At the HISS level, InBAl6N8 (P3m1) shows a calculated energy gap of 3.05 eV.

According to DSH, zinc-blende AlAs (F-43m, no. 216) (+2% biaxial strain in the (111) plane, other dimensions held) has a calculated minimum direct energy gap of 2.613 eV. Experiment gives unstrained AlAs (F-43m) a smallest direct gap of 3.0 eV (approximate).

At the PBEsol level, Ru<sub>2</sub>GeGa (P4/mmm, no. 123) shows a ⟨ρλ⟩ (orientational average) of 7.980 10⁻¹⁶ Ω m², a ρλ perpendicular to the c-axis of 7.941 10⁻¹⁶ Ω m², a ρλ along the c-axis of 8.057 10⁻¹⁶ Ω m², a Poisson's ratio ν<sub>H</sub> in the Hill approximation of 0.337, a speed of sound (longitudinal, polycrystalline) of 5.681 km/s and a polycrystalline transverse sound velocity of 2.818 km/s.

According to r2SCAN, YScW10 (C2/m) has an atomic volume of 16.8 A^3/atom.

According to PBEsol, CaAgGe (P6<sub>3</sub>/mmc, no. 194) has a formation energy per atom of -0.47 eV/atom.

At the AFQMC level, BeCdO<sub>2</sub> (Pmn2<sub>1</sub>, no. 31) shows a cohesive energy (E<sub>coh</sub>) of 4.499 eV/atom.

At the r2SCAN level, ScZr<sub>4</sub>Zn (Cmmm, no. 65) (remark: without LO-TO splitting) shows a highest Γ-point phonon frequency of 207 cm-1.

According to B1WC, Bi<sub>2</sub>InO<sub>4</sub>F (C2/m, no. 12) has a calculated energy gap of 3.37 eV.

According to r2SCAN+SOC, Y4Ge2N (I4/mmm) has a calculated energy gap of 0.00 eV.

At the LDA+SOC level, NaLiTa<sub>2</sub>S<sub>4</sub> (P-3m1, no. 164) (-1.5% biaxial strain in the (0001) plane, other dimensions held) shows a min. optical phonon freq. at Γ (imag. as negative) of 50.03 cm-1.

According to MACE-MPA-0 (machine-learned potential), LaLuTa<sub>2</sub>O<sub>8</sub> (C2, no. 5) (remark: without LO-TO splitting) has a highest Γ-point phonon frequency of 785 cm-1.

At the vdW-DF3-opt1 level, beta-PbO<sub>2</sub> (remark: without LO-TO splitting) shows a highest Γ-point phonon frequency of 609 cm-1. Measurements on it find a highest zone-centre phonon of 653 cm⁻¹ (Raman).

According to r2SCAN, Ru2Ni (P-3m1) (+2.4% biaxial strain in the (0001) plane) has an atomic volume of 13.2 A^3/atom.

According to PBEsol, Sr<sub>2</sub>CaO<sub>3</sub> (P-3m1, no. 164) (+1% biaxial strain in the (0001) plane) has an atomic volume of 16.0 A^3/atom.

According to PBEsol, In<sub>2</sub>Al<sub>2</sub>As<sub>3</sub>P (Pmm2, no. 25) (remark: without LO-TO splitting) has a highest Γ-point phonon frequency of 390 cm-1.

At the r2SCAN+D3(BJ) level, KAl<sub>2</sub>NbO<sub>6</sub> (C2/m, no. 12) shows a CBM effective mass of 1.90 m_e.

At the WC level, Zr<sub>2</sub>PdAg<sub>3</sub>In<sub>2</sub> (P-4m2, no. 115) shows an electronic density of states near the Fermi level (within about 0.2 eV) of 0.280 states/eV per atom.

At the PET-OMat-S (machine-learned potential) level, Ga2PAs (P3m1) (remark: without LO-TO splitting) shows a highest Γ-point phonon frequency of 355 cm-1.

At the HSE06 level, W<sub>3</sub>TiN<sub>4</sub> (Pm, no. 6) shows a calculated energy gap of 0.00 eV.

According to PBEsol, LuYTa<sub>2</sub>O<sub>8</sub> (P2, no. 3) has a CBM effective mass of 1.74 m_e.

At the SG4 level, HfV<sub>2</sub>Ga<sub>4</sub> (I4/mmm, no. 139) shows an electronic density of states near the Fermi level (within about 0.2 eV) of 0.360 states/eV per atom.

According to HSE06, CsRbAu<sub>2</sub>O<sub>4</sub> (Amm2, no. 38) (at 1 GPa) has a calculated energy gap of 3.30 eV.

At the HSE06 level, Sc<sub>6</sub>Ga<sub>2</sub>N (Fm-3m, no. 225) (+1% biaxial strain in the (001) plane, other dimensions held) shows a calculated energy gap of 0.00 eV.

According to r2SCAN, TaRh (P4/mmm) (on the lattice of VRh) has a calculated energy gap of 0.00 eV. Experimentally, unstrained TaRh (phase not stated) has a band gap of 0 eV (a metal, no gap).